Calculated properties

compound & space group & system & theory & result & observed \\
\hline
GaSbTe$_{3}$ & P2$_{1}$/m, No. 11 & - & HSE06 & calculated E$_{g}$^dir 0.642 eV & - \\
Mg$_{4}$ZnS$_{2}$Se$_{3}$ & Imm2, No. 44 & +1.5% biaxial strain in the (001) plane & r2SCAN & calculated E$_{g}$^dir 3.171 eV & - \\
Ag$_{2}$CdPbS$_{4}$ & I-42m, No. 121 & - & B1WC & calculated E$_{g}$^dir 0.344 eV & - \\
In$_{2}$Al$_{3}$PAs$_{4}$ & I-4m2, No. 119 & at 2 GPa & CAM-B3LYP & calculated E$_{g}$^dir 4.490 eV & - \\
BaSnV$_{2}$O$_{8}$ & P-3m1, No. 164 & - & HISS+SOC & calculated E$_{g}$^dir 6.015 eV; polycrystalline shear modulus in the Voigt-Reuss-Hill approximation 32.76 GPa; Young's modulus (Voigt–Reuss–Hill average) 86.09 GPa; elastic stiffness coefficient c$_{11}$ 153.1 GPa; elastic stiffness coefficient c$_{12}$ 75.01 GPa; elastic stiffness coefficient c$_{13}$ 41.77 GPa & - \\
InAl$_{2}$NP$_{2}$ & Cm, No. 8 & - & HISS & calculated E$_{g}$^dir 1.146 eV & - \\
Zn5S2SeTe2 & R3m & - & HSE06 & calculated E$_{g}$^dir 1.342 eV & - \\
fergusonite LaNbO4 & C2/c & - & M11 & calculated E$_{g}$^dir 11.06 eV & band gap = 4.35 eV (monoclinic fergusonite, powder, UV-vis diffuse reflectance) \\
Ag$_{2}$HgSiS$_{4}$ & I-42m, No. 121 & - & PBEsol & calculated E$_{g}$^dir 0.564 eV & - \\
SrMgO$_{2}$ & P4/mmm, No. 123 & - & HSE06 & calculated E$_{g}$^dir 3.534 eV; hole effective mass (harmonic mean over directions) 1.002 m0 & - \\
Ba$_{2}$Nb$_{2}$O$_{7}$ & C2/m, No. 12 & -1.5% uniaxial strain along [010] & HSE06 & calculated E$_{g}$^dir 5.827 eV & - \\
NaAlTe2 & I-42d & - & r2SCAN & calculated E$_{g}$^dir 2.867 eV & - \\
Sr$_{2}$MgSb$_{2}$ & Cmc2$_{1}$, No. 36 & - & HSE06 & calculated E$_{g}$^dir 1.677 eV & - \\
wolframite-type GaTaO$_{4}$ & - & - & HSE06 & calculated E$_{g}$^dir 5.378 eV & - \\
SrPdH$_{6}$ & R-3m, No. 166 & - & DD-r2SCANH & calculated E$_{g}$^dir 4.210 eV & - \\
CsKPbF$_{6}$ & P3m1, No. 156 & -2% biaxial strain in the (0001) plane & PBEsol+D3 & calculated E$_{g}$^dir 3.800 eV & - \\